| compound | space group | functional | result | observed |
|---|---|---|---|---|
| MnCo2Pd5 | No. 65 | DFT-PBEsol | N(E) within ~0.2 eV of EF 0.962 states/eV per atom; spin polarization ratio near the Fermi energy -57.49 %; maximum site-projected spin moment 3.627 μB | - |
| Ni | Fm-3m | DFT-PBEsol | average volume per atom 10.4 A^3/atom | volume 10.94 Å³/atom (293 K, diffraction) |